Computed values

| crystal | symmetry | system | functional | remark | result | observed |
|---|---|---|---|---|---|---|
| AgHgLiSiTe4 | I-4 | - | DFT-PBEsol | - | harmonic average of the effective mass of holes over crystal directions 0.214 m_e; Hill-averaged shear modulus GH 12.67 GPa; VRH Young's modulus 34.09 GPa; c11 49.32 GPa; c12 32.33 GPa | - |
| Al3AsSb2 | Imm2 | - | DFT (r2SCAN) | without LO-TO splitting | highest phonon wavenumber at q = 0 (without LO–TO splitting) 346 1/cm | - |
| calcium gallium oxide (Ca3Ga2O6) | I4/mmm | - | hybrid DFT (HSE06) | - | calculated minimum direct band gap 4.171 eV | - |
| Mg3VO4 | P2/c | -3.6% biaxial strain in the (100) plane | DFT (r2SCAN) | - | lowest zone-center optical phonon frequency (negative if imaginary) 206.9 1/cm | - |
| AsGa3InSb3 | Pmm2 | +1.5% uniaxial deformation along [100] | hybrid DFT (HSE06) | - | calculated minimum direct band gap 0.275 eV | - |
| Al2AsIn3Sb4 | R3m | at 0.5 GPa | PET-MAD-S 1.6+D3(BJ) (machine-learned potential) | without LO-TO splitting | highest phonon wavenumber at q = 0 (without LO–TO splitting) 359 1/cm | - |
| tin germanide (SnGe) | P63mc | -0.5% uniaxial deformation along [0001] | hybrid DFT (HSE06) | - | D(E) averaged from about 0.2 eV below to about 0.2 eV above EF 0.010 states/eV per atom | - |
| scandium hafnium nitride (ScHf3N4) | Cmmm | in the unit cell of ScTi3N4 | DFT (r2SCAN) | - | room-temperature resistivity 8 micro-ohm cm | - |
| Cu3PS4 | P-43m | - | r2SCAN-L | - | ΔEf -0.3 eV per atom | - |
| CY2 electride | R-3m | (0001) plane strained biaxially by +1.6% | optB88-vdW | - | atomic volume 23 A^3/atom | unstrained CY2 (R-3m): volume = 22.71 Å³/atom (diffraction) |
| SSeZn2 | P3m1 | - | DFT (LDA) | - | atomic volume 20 A^3/atom | - |
| Ti3W2Al | P4/mmm | - | BEEF-vdW | - | D(E) averaged from about 0.2 eV below to about 0.2 eV above EF 0.982 states/eV per atom | - |